First-principles data

Q: What does DFT-PBEsol give for rhombohedral Hf3ON (space group R3m, No. 160) (remark: without LO-TO splitting)?
A: The highest zone-center phonon is 537 cm-1.

Task: estimate the DFT-PBEsol result for tetragonal ordered Mg0.25Cd0.75S (space group I-42m, No. 121) (remark: without LO-TO splitting).
Answer: highest zone-center phonon 339 cm-1

Task: estimate the PET-OMat-S (machine-learned potential) result for hexagonal Zr3CoNi2Zn3 (space group P-62m, No. 189) (remark: without LO-TO splitting).
Answer: highest zone-center phonon 224 cm-1

Task: estimate the DFT-PBEsol result for cubic nickel orthogermanate (space group Fd-3m, No. 227) (remark: without LO-TO splitting).
Answer: highest zone-center phonon 673 cm-1

Task: estimate the DFT (r2SCAN) result for orthorhombic Ti3Ta2NbV3Ru3 (space group Cmm2, No. 35) (remark: without LO-TO splitting).
Answer: highest zone-center phonon 319 cm-1

Task: estimate the PET-MAD-S 1.6+D3(BJ) (machine-learned potential) result for HgGaBr4 (space group P-1) (at 4.5 GPa) (remark: without LO-TO splitting).
Answer: highest zone-center phonon 304 cm-1

Q: What does DFT (r2SCAN) give for trigonal NiRu3Cu8 (space group P-3m1, No. 164) (at the lattice parameters of Co3NiCu8) (remark: without LO-TO splitting)?
A: The highest zone-center phonon is 315 cm-1.

Task: estimate the CAM-B3LYP result for rhombohedral calcium tin oxide (space group R-3, No. 148) (remark: without LO-TO splitting).
Answer: highest zone-center phonon 644 cm-1

Task: estimate the DFT-PBEsol result for rhombohedral ZnIn4Sb4S (space group R3m, No. 160) (remark: without LO-TO splitting).
Answer: highest zone-center phonon 291 cm-1

Q: What does r2SCAN+rVV10 give for triclinic ordered P2Se0.5S0.5 (space group P-1, No. 2) (remark: without LO-TO splitting)?
A: The highest zone-center phonon is 511 cm-1.

Task: estimate the SevenNet-0 (machine-learned potential) result for InGeAlTe3 (space group P3m1) (remark: without LO-TO splitting).
Answer: highest zone-center phonon 229 cm-1

Task: estimate the DFT (r2SCAN) result for tetragonal B7N5P2 (space group I-4m2, No. 119) (P = 20 GPa) (remark: without LO-TO splitting).
Answer: highest zone-center phonon 1195 cm-1

Q: What does PET-OMat-S (machine-learned potential) give for rhombohedral LiFeF6 (space group R-3, No. 148) (at the lattice parameters of LiOsF6) (remark: without LO-TO splitting)?
A: The highest zone-center phonon is 599 cm-1.

Q: What does PET-OMAD-S (machine-learned potential) give for AgLu2AsSe2 (space group I-4m2) (remark: without LO-TO splitting)?
A: The highest zone-center phonon is 193 cm-1.

Task: estimate the rVV10 result for rhombohedral carbon oxysulfide (space group R3m, No. 160) (P = 1.5 GPa) (remark: without LO-TO splitting).
Answer: highest zone-center phonon 1959 cm-1
When COS (R3m) is measured, the highest zone-centre phonon is 2004 cm⁻¹ (film, 65 K, infrared transmission at normal incidence).

Task: estimate the DFT-PBEsol result for tetragonal LaCoIrGe2 (space group I-4m2, No. 119) (remark: without LO-TO splitting).
Answer: highest zone-center phonon 269 cm-1